Computed values

formula; space group; case; observed; method; remark; result
Ca2PSb2; No. 71; -; -; HSE06 hybrid DFT; -; mean atomic volume 26.1 Å³/atom
V2Sn; No. 139; -2% (100) biaxial strain; -; r2SCAN meta-GGA; -; mean atomic volume 15.4 Å³/atom
LuBiO3; No. 148; at 4 GPa; -; r2SCAN meta-GGA; -; computed smallest valence-to-conduction band gap at the same k-point 2.945 eV
Li3AlGa2O6; No. 162; -; -; DFT (PBEsol); -; CBM effective mass 0.45 m₀
Y2Cu2Zn; No. 71; -; -; PET-MAD-S 1.6 (machine-learned potential); -; "Voigt–Reuss–Hill shear modulus 27.96 GPa; E_Hill 74.45 GPa; Voigt-Reuss-Hill Poisson ratio ν_VRH 0.332; polycrystalline longitudinal elastic wave velocity vl 4.196 km/s; isotropic aggregate VS 2.106 km/s; θD from elastic constants 261.2 K"
RhPS; No. 198; -; -; HSE06 hybrid DFT; -; computed smallest valence-to-conduction band gap at the same k-point 2.485 eV
MoN; P63/mmc; +1% uniaxial strain along [0001]; -; r2SCAN meta-GGA; -; frequency of the lowest Γ-point optical mode (negative values denote imaginary frequencies) 110.4 cm^-1
Cd3MgSe3Te; No. 156; -; -; DFT (PBEsol); -; computed smallest valence-to-conduction band gap at the same k-point 0.601 eV
TiMo3C2P2; No. 156; -; -; MACE-MPA-0 (machine-learned potential); -; "Voigt–Reuss–Hill shear modulus 136.9 GPa; E_Hill 347.6 GPa; C11 406.1 GPa; C12 144.1 GPa; C13 191.4 GPa; C33 396.1 GPa"
Ba3Sc4O9; No. 148; +4.5% (11-20) biaxial strain; -; DFT (PBEsol); without LO-TO splitting; highest-frequency Γ mode without LO–TO splitting 657 cm^-1
cubic SrF2; Fm-3m; -; volume 16.26 Å³/atom (diffraction); r2SCAN meta-GGA; -; mean atomic volume 16.2 Å³/atom
Cd3Hg3Se2S4; No. 8; -; -; MS1; -; direction-averaged hole mass mh (harmonic mean) 0.143 m₀
CsClF2; No. 12; -; -; DFT (PBEsol); without LO-TO splitting; highest-frequency Γ mode without LO–TO splitting 456 cm^-1
BaSrZnTeO6; Cm; -; -; SevenNet-0 (machine-learned potential); -; maximum zone-centre phonon frequency ω_max of the modelled cell 662.5 cm^-1
Nb3V2Cr; No. 65; -; -; DFT (PBEsol); -; "density of states N(E) averaged over approximately EF ± 0.4 eV 1.411 states/eV per atom; maximum zone-centre phonon frequency ω_max of the modelled cell 264.6 cm^-1"
TiIrMgAl; No. 216; -; -; r2SCAN+D3(BJ)-ATM; -; formation energy -0.74 eV atom⁻¹